First-principles data

According to GGA-PBEsol, a (110) film of MgSc2Al (about 7 Å thick, with Zn for the outermost Mg) has an electronic density of states near the Fermi level (within about 0.2 eV) of 0.950 states/eV per atom. According to GGA-PBEsol, CaCu5-type LaNi5 (P6/mmm, hexagonal) has an electronic density of states near the Fermi level (within about 0.4 eV) of 1.079 states/eV per atom, a degree of spin polarisation around E_F of -27.72 % and a largest local spin magnetic moment μ_spin of 0.316 μ_B. At the r²SCAN level, a neutral tellurium-on-platinum antisite defect in trigonal PtSeTe (P3m1, trigonal) (27-atom cell) shows an electronic density of states near the Fermi level (within about 0.4 eV) of 0.348 states/eV per atom. At the revPBE level, a neutral vacant copper site in tetragonal AlCu (P4/mmm, tetragonal) (32-atom cell, Cu-rich) (remark: doubtful: it includes the strain energy of another functional's geometry) shows an E_f of 0.09 eV. According to GGA-PBEsol, the (001) face of monoclinic MoCrSi2 (P2_1, monoclinic) (14.1 Å film) (remark: doubtful) has a work function φ of 4.09 eV. At the PET-OMat-S (machine-learned potential) level, trigonal K2PtC2 (P-3m1, trigonal) shows an atomic volume of 24.6 Å3/atom. According to RPBE, wurtzite CuCl has an atomic volume of 21.9 Å3/atom. Experimentally, it has a volume of 21.25 Å³/atom (diffraction). At the LDA level, the (001) surface of Ta2V (Fmmm) (6.6 Å film) (remark: doubtful: it includes the strain energy of another functional's geometry) shows a γ_surf of 2.82 J/m². At the LDA level, the (11-20) surface of SnGe3 (P3m1) (8.4 Å film, hydrogen-capped) shows an IP of 4.70 eV. At the GGA-PBEsol level, monoclinic YTh3P8 (Pm, monoclinic) shows an electronic density of states near the Fermi level (within about 0.4 eV) of 0.386 states/eV per atom. According to GGA-PBEsol, monoclinic ReWMoO9 (P2/m, monoclinic) (remark: doubtful: it includes the strain energy of another functional's geometry) has an energy of mixing ΔE_mix (reference states: W2MoO9 and Re2MoO9, both in space group Cmmm) of -13.03 meV per atom. According to r²SCAN, oxygen incorporated on the nitrogen sublattice (site 5 of 5) in monoclinic Ta4W2CN5 (Pm, monoclinic) (1 in 10) has an energy of substitution of -0.72 eV. At the GGA-PBE level, Te (Pm-3m) shows an atomic volume of 32.5 Å3/atom. Measurements on Te (P3121) find a volume of 33.99 Å³/atom (diffraction). At the vdW-DF level, trigonal Mg3ZnSiGeO8 (P3m1, trigonal) shows an atomic volume of 11.6 Å3/atom. At the r²SCAN level, a (001) slab of CoAl (about 12 Å thick (on the ordered crystal's own axes), with Ti for the outermost Al) shows a work function φ of 3.84 eV. According to SevenNet-0 (machine-learned potential), rhombohedral ordered GaAs0.8Sb0.2 (R3m, rhombohedral) has a B_0 of 52 GPa. According to GGA-PBEsol, a neutral vacant tin site in a sheet of SnO (36-atom cell) has a vertical height h between the lowest and highest atoms of 2.443 Å, an average outward breathing displacement of the defect's nearest neighbours of 0.275 Å and a max. displacement of host atoms of 0.277 Å. According to HSE06@PBE, hexagonal InGa2P3 (P6_3mc, hexagonal) has a calculated band-gap energy of 1.69 eV. According to GGA-PBEsol, cubic RbZnH3 (Pm-3m, cubic) has an electronic density of states near the Fermi level (within about 0.4 eV) of 0.067 states/eV per atom. At the PBE+D3(BJ) level, the (11-20) surface of 6R-CaSi2 (R-3m) (9.7 Å film) (remark: doubtful: it includes the strain energy of another functional's geometry) shows a γ_surf of 1.20 J/m². At the GGA-PBEsol level, a sheet of α-PbO (P4/nmm) (3 layers) shows an electron affinity χ of 2.53 eV. At the GGA-PBEsol level, a neutral Hf vacancy (site 2 of 2) in Hf2ZrW3N6 (P-6) (36-atom cell, from the pure elements) shows an E_f of 4.72 eV. According to GGA-PBEsol, fluorite-type CoSi2 has an electronic density of states near the Fermi level (within about 0.2 eV) of 0.342 states/eV per atom and a mean magnitude of the group velocity on the Fermi surface of 7.488 10⁵ m/s. According to HSE06@PBE, the (11-20) face of CuPt-ordered Ga0.5Al0.5As (R3m, rhombohedral) (6.0 Å film) has an electron affinity χ of 4.71 eV. At the PET-OMAD-S (machine-learned potential) level, rhombohedral MgHgZn3S5 (R3m, rhombohedral) shows a C44 of 21.05 GPa, a Poisson's ratio (Hill) of 0.337, a longitudinal sound speed in the polycrystalline material of 4.638 km s⁻¹, a transverse sound velocity v_t of the polycrystalline aggregate of 2.302 km s⁻¹ and a Debye temperature from elastic wave velocities of 278.8 K. At the GGA-PBEsol level, zinc incorporated on the gallium sublattice in trigonal ScInGa2O6 (P-3m1, trigonal) (1 in 6) shows a total spin moment per cell of 1.001 μ_B and a largest local spin magnetic moment μ_spin of 0.195 μ_B. At the LDA level, the (10-10) face of hexagonal ordered HgS0.5Se0.5 (P6_3mc, hexagonal) (7.5 Å film) shows a γ_surf of 0.38 J/m². According to GGA-PBEsol, a neutral vacant selenium site (site 1 of 2) in rhombohedral ordered CdS0.6Se0.4 (R3m, rhombohedral) (30-atom cell) has an average outward breathing displacement of the defect's nearest neighbours of -0.453 Å and a max. displacement of host atoms of 0.517 Å. At the HSE06 level, PbZnSSe (P3m1) (remark: doubtful: the gap is so narrow that the bands may be crossed or inverted) shows a calculated E_g (direct) of 1.209 eV. At the GGA-PBEsol level, monoclinic ordered Mg0.375Zn0.625S (Pm, monoclinic) shows a calculated largest eigenvalue gap in the neighborhood of the Fermi level of 2.312 eV and a calculated electronic gap between occupied and empty levels of 2.312 eV. At the PET-OMAD-S (machine-learned potential) level, orthorhombic Hf2Zr2CN3 (Cmmm, orthorhombic) shows a shear modulus (VRH average) of 150.8 GPa, a VRH-averaged elastic modulus E of 374.2 GPa, a maximum zone-centre vibrational frequency of the computational cell of 623.3 cm^-1 and an energy of mixing ΔE_mix (reference states: Hf4CN3 and Zr4CN3, both in space group Cmmm) of -5.652 meV per atom. According to PW91, a neutral vacant tellurium site (next to 1 Bi and 2 Sb) in a sheet of BiSbTe3 (20-atom cell) (remark: doubtful) has an IP of 4.66 eV.